Simulation summary

C14 Fe2Sc (P63/mmc) was studied in r2SCAN0, where its lattice parameter a equals 5.149 Å and its unit-cell edge length c equals 8.286 Å. As measured, it has a = 4.953, c = 8.093 Å (C14 MgZn2 type, polycrystal, X-ray diffraction).

Within r2SCAN0, Pb5S2I6 (C2/m) is found to have a calculated E_g of 3.4 eV. When it is measured, the optical gap is 2.0 eV (approximate value, reflection spectra).

Within PBE0, sinoite (disilicon dinitride oxide) is found to have a calculated E_g of 7.3 eV.

Within r2SCANh, antifluorite disodium telluride is found to have a lattice parameter a of 7.279 Å. As measured, Na2Te (Fm-3m) has a = 7.329 Å (antifluorite).

W18O49 (P2/m) was studied in revTPSS, where its magnetic moment per atom equals 0.0 μB/atom.

Within HSE06+D3, B1 yttrium(III) nitride is found to have an E_form of -2.0 eV/atom. In the lab, it shows a formation enthalpy of -71.5 kcal/mol (fcc, 298 K).

Within r2SCAN with independent particles and r2SCAN's gap, at 589 nm, B1 lithium hydride (at the r2SCAN geometry) is found to have a refractive index (RI) of 2.05 and a birefringence Δn of 0.000. Measurements on LiH (Fm-3m) find a refractive index of 1.9847 (at 589.2 nm, 298 K, prism refraction).

Within MS2, rock-salt SrO (Fm-3m) is found to have a G_iso of 60.9 GPa, a Young's modulus (isotropic average) of 150 GPa, an orientation-averaged Poisson's ratio of 0.233, an elastic tensor component C11 of 186 GPa, an elastic tensor component C12 of 47.6 GPa and an elastic tensor component C13 of 47.6 GPa. Measurements on it find a shear modulus of 59.1 GPa (rock salt, single crystal, 298 K, Hill average from single-crystal constants, ultrasonic pulse), a Young's modulus of 143 GPa (cubic, polycrystal, 293 K), a Poisson's ratio of 0.212 (rock salt, single crystal, 300 K, Hill average from single-crystal constants, ultrasonic pulse), a C11 of 173 GPa and a C12 of 46 GPa (298 K).